Co1 Ni1 Pt2 (P4/mmm, #123); DFT (r2SCAN); electronic DOS in a window of about ±0.2 eV centered on the Fermi energy 0.973 states/eV per atom; average Fermi velocity 3.975 10⁵ m/s; degree of spin polarisation around E<sub>F</sub> -65.80 %; largest atomic spin magnetic moment 2.163 Bohr magnetons
NdNiSb2 (P4/nmm); hybrid DFT (HSE06); net magnetic moment μ 0.78 Bohr magnetons per atom
Ga1 Pt1 V1 (I4mm, #107), (110) slab, 9.8 Å thick; HSEsol; theoretical energy band gap 0.00 eV
Ag1 Au12 In3 (Amm2, #38), neutral vacant indium site (Vac<sub>In</sub>) (site 2 of 2), 32-atom supercell, referenced to the pure elements; PET-OMat-S (machine-learned potential); formation energy E<sub>f</sub> 0.99 eV
Bi1 Ge2 In1 Te5 (P3m1, #156), indium-site lead (Pb<sub>In</sub>), 1 out of 4; hybrid DFT (HSE06); electronic DOS in a window of about ±0.4 eV centered on the Fermi energy 0.174 states/eV per atom
Pb2Ta2O7 (C2/m); hybrid DFT (HSE06); average distance d<sub>avg</sub> from Pb to the 6 nearest atoms 2.535 Å
GeSiC (Cm), (010) surface, 6.6 Å film; optB88-vdW; electron work function 4.78 eV
Al1 Au1 Ca1 (P4/nmm, #129), (100) slab, 15.0 Å thick; hybrid DFT (HSE06) (remark: doubtful: it includes the strain energy of another functional's geometry); surface energy σ 0.97 J/m²
Co1 H6 K2 Mg1 (P-3, #147), neutral interstitial lithium atom (Li<sub>i</sub>), 30 atoms per supercell; r2SCAN+rVV10; electronic DOS in a window of about ±0.4 eV centered on the Fermi energy 0.239 states/eV per atom
Pd3 Rh1 Sc4 (P4/mmm, #123), (110) slab, 6.8 Å thick; hybrid DFT (HSE06) (remark: doubtful); electronic DOS in a window of about ±0.2 eV centered on the Fermi energy 0.547 states/eV per atom
Bi1 S3 Sc1 (P2<sub>1</sub>/m, #11); hybrid DFT (HSE06); shortest nearest-neighbor distance 2.539 Å
Ba1 Ga1 Ge1 (P6<sub>3</sub>/mmc, #194), barium-site lanthanum (La<sub>Ba</sub>) (site 2 of 2), 1 out of 12; r2SCAN+SOC; electronic DOS in a window of about ±0.4 eV centered on the Fermi energy 0.394 states/eV per atom
Au1 Co7 Fe2 Ti2 (Pm, #6), dopants far apart; EAM (force field); defect pairing energy (negative when pairing is favourable) -0.094 eV
LaScGeO5 (C2/c), S substituting for O (site 1 of 3), 10% S; hybrid DFT (HSE06); a-axis lattice constant 6.856 Å; unit-cell edge length b 9.464 Å; c lattice constant 7.978 Å; avg. dopant–NN distance (3 neighbors) 2.472 Å; ΔV<sub>atom</sub>/V<sub>atom</sub> 9.642 %
Ca1 Cd2 Cu9 (P4/mbm, #127), (100) slab, 12.4 Å thick; r2SCAN+SOC; electron work function 4.39 eV
C1 Hf1 S1 Zr1 (P-3m1, #164), neutral vacant carbon site (Vac<sub>C</sub>) (next to 6 Hf), 32-atom supercell, referenced to the pure elements; DFT (PBEsol); formation energy E<sub>f</sub> 3.27 eV
TaCu2 (P6/mmm); DFT (PBEsol) (remark: without LO-TO splitting); highest Γ-point phonon frequency 261 1/cm
SrCaSn2O6 (Pmn21), N substituting for O (site 4 of 4), 1 in 24; SevenNet-l3i5 (machine-learned potential); substitution energy E<sub>sub</sub> 4.98 eV
Cu1 La1 Ni1 Si2 (P4/nmm, #129); DFT (PBEsol); lowest Γ-point phonon frequency excluding acoustic modes (imaginary reported as negative) 101.5 1/cm
Ag1 O2 Pd1 (C2/m, #12), (100) slab, 11.5 Å thick; WC (remark: doubtful: the gap is so narrow that the bands may be crossed or inverted); theoretical energy band gap 0.13 eV
Ir5 V4 W1 (P4/mmm, #123), (101) slab, 10.8 Å thick; vdW-DF3-opt2 (remark: doubtful: the cells may differ in a second way, such as a distortion that only some of them made, so their differences needn't come from the stated change); electronic DOS in a window of about ±0.2 eV centered on the Fermi energy 0.968 states/eV per atom
Ga2 Mg1 Pd4 Sc1 (R-3m, #166), (10-10) slab, 5.1 Å thick; DFT (PBEsol); theoretical energy band gap 0.00 eV
Ba1 O3 Sn1 (R-3, #148); DFT (PBEsol); theoretical lowest direct bandgap 3.150 eV [experiment: Ba1 O3 Sn1 (cubic perovskite, Pm-3m): smallest direct gap = 3.57 eV (single crystal, 300 K, STEM-EELS)]
Hg2 U1 (P6/mmm, #191), (10-10) slab, 8.8 Å thick; MS-B86bl; electron work function 4.27 eV
Mg2 Ni1 O4 Zn1 (Pm, #6); HISS; largest atomic spin magnetic moment 1.746 Bohr magnetons
C1 Ga2 Mn2 Sc2 (C2/m, #12), (100) slab, 13.0 Å thick; r2SCAN+rVV10 (remark: doubtful: the run may have ended in a false, metastable or unconverged electronic or spin state); net magnetic moment μ 0.93 Bohr magnetons per atom
ordered Li<sub>2</sub>SiTe<sub>0.5</sub>Se<sub>2</sub>S<sub>0.5</sub> (Cm, #8); DFT (r2SCAN); enthalpy of formation -0.96 eV/atom
Mg1 O3 Se1 (Pnma, #62); DD-r2SCANH; theoretical max. energy gap near E<sub>F</sub> 6.688 eV; theoretical HOMO-LUMO energy gap ΔE<sub>HL</sub> 6.688 eV
Ag5 Au6 In1 (Immm, #71), (001) slab, 6.1 Å thick; hybrid DFT (HSE06); electronic DOS in a window of about ±0.2 eV centered on the Fermi energy 0.293 states/eV per atom
Hf4BN2 (Cmcm), S substituting for N, 1 in 12; DFT (r2SCAN); a-axis lattice constant 3.289 Å; unit-cell edge length b 10.63 Å; c lattice constant 11.13 Å; avg. dopant–NN distance (6 neighbors) 2.427 Å; ΔV<sub>atom</sub>/V<sub>atom</sub> 2.159 %
Nb1 Pd1 Ti1 Zn1 (P4mm, #99), neutral vacant palladium site (Vac<sub>Pd</sub>), 32-atom supercell, referenced to the pure elements; r2SCAN+D3(BJ); formation energy E<sub>f</sub> 2.49 eV
B2 Nb2 Ti1 (P4/mbm, #127); DFT (PBEsol); volume per atom 12.0 Å^3/atom